First-principles data

VCr5Si2 (P-4m2) was studied in r2SCAN meta-GGA, where its formation energy equals -0.2 eV/atom.
Within r²SCAN+D3(BJ), WSSe (P3m1) is found to have a formation energy of -0.8 eV/atom.
Within GGA-PBE, Mo2WO9 (Cmmm) is found to have a formation energy of -1.9 eV/atom.
MnP-type NiSi (Pnma) was studied in GGA-PBEsol (remark: doubtful: it includes the strain energy of another functional's geometry), where its formation energy equals -0.6 eV/atom. Experimentally, NiSi (Pnma) has a formation enthalpy of -89.6 kJ/mol, or -0.464 eV/atom (298 K).
PtNiGeSi (P21/m) was studied in GGA-PBEsol (remark: doubtful: it includes the strain energy of another functional's geometry), where its formation energy equals -0.5 eV/atom.
Y3AlO6 (Cmc21) was studied in GGA-PBE (remark: doubtful: it includes the strain energy of another functional's geometry), where its formation energy equals -3.4 eV/atom.
Within GGA-PBE, vacancy-ordered double perovskite Rb2SnCl6 (remark: doubtful: it includes the strain energy of another functional's geometry) is found to have a formation energy of -1.5 eV/atom. When it is measured, the formation enthalpy is -1529 kJ/mol (powder, 298 K, solution calorimetry).
NbAl (P-6m2) was studied in rSCAN (remark: doubtful: it includes the strain energy of another functional's geometry), where its formation energy equals -0.2 eV/atom.
In3GaSe3S (Pm) was studied in PET-OMat-S+D3(BJ) (machine-learned potential), where its formation energy equals -0.5 eV/atom.
Within GGA-PBEsol, A-La2O3 is found to have a formation energy of -3.5 eV/atom. When La2O3 (P-3m1) is measured, the formation enthalpy is -1790 kJ/mol (298 K).
Nb2AsP (Pc) was studied in GGA-PBEsol, where its formation energy equals -0.9 eV/atom.
Ca2TiSnO6 (I4/m) was studied in GGA-PBE, where its formation energy equals -2.6 eV/atom.